Computed values

| Formula | Space group | System | Theory | Result | observed |
|---|---|---|---|---|---|
| rhombohedral KBaYB6O12 | R3, rhombohedral | - | r2SCAN | ρ_calc 3.31 g/cm3; energy relative to the most stable decomposition products 17 meV atom⁻¹; cohesive energy per atom 6.60 eV atom⁻¹ | - |
| β-niobium oxynitride | - | (100) slab | r2SCAN | surface energy γ 1.31 J m-2 | - |
| CsCl-type LaCd | - | - | r2SCAN | formation enthalpy -0.38 eV atom⁻¹ | - |
| CuPt-ordered GaAlAs2 | R3m | gap: HSE06, wavelength: 193, thickness: 500 | r2SCAN with independent particles and HSE06's gap | polarization anisotropy of the absorption onset 0.08 eV; absorption coefficient at 193 nm 217.09 per μm; theoretical maximum solar cell efficiency for a film 500 nm thick 25.4 %; electronic contribution to the relative permittivity at the independent-particle level 9.21 | - |
| CsPb3Bi | I4mm | - | r2SCAN+rVV10, with independent particles | extinction coefficient κ of the film at a wavelength of 193 nm 1.63; n (film, λ = 193 nm) 0.51 | - |
| tetragonal BaZnAsF | P4/nmm, tetragonal | temperature: 300, carriers: electrons, doping: 19 | r2SCAN | best-to-worst-axis S²σ ratio at room temperature from AMSET, at the electron concentration that maximizes the best-axis S²σ 146.0; ZT at optimal n-type doping (T = 300 K, assumed κL) 0.18; electron deformation potential 4.1 eV; optical dielectric constant (AMSET input) 6.9; static dielectric constant used in AMSET 16.8 | - |
| monoclinic Sn2Te5 | C2/m, monoclinic | - | HSEsol | formation enthalpy -0.10 eV atom⁻¹ | - |
| orthorhombic Cd2ZnTe3 | Imm2, orthorhombic | (130) slab | r2SCAN+rVV10 | surface energy γ 0.47 J m-2 | - |
| zinc-blende boron arsenide | - | - | r2SCAN | mean atomic volume 13.7 Å³ per atom | volume = 13.63 Å³/atom (diffraction) |
| tetragonal Mg2ZrSn | P4/nmm, tetragonal | - | r2SCAN | mean atomic volume 23.0 Å³ per atom | - |
| Ba2SnS4 | P21/c | - | r2SCAN | electronic contribution to the dielectric constant from r2SCAN 4.86 | - |
| tetragonal CdIn2GeN4 | I-42m, tetragonal | - | r2SCAN+rVV10 | ρ_calc 6.88 g/cm3; energy relative to the most stable decomposition products 12 meV atom⁻¹; cohesive energy per atom 3.88 eV atom⁻¹ | - |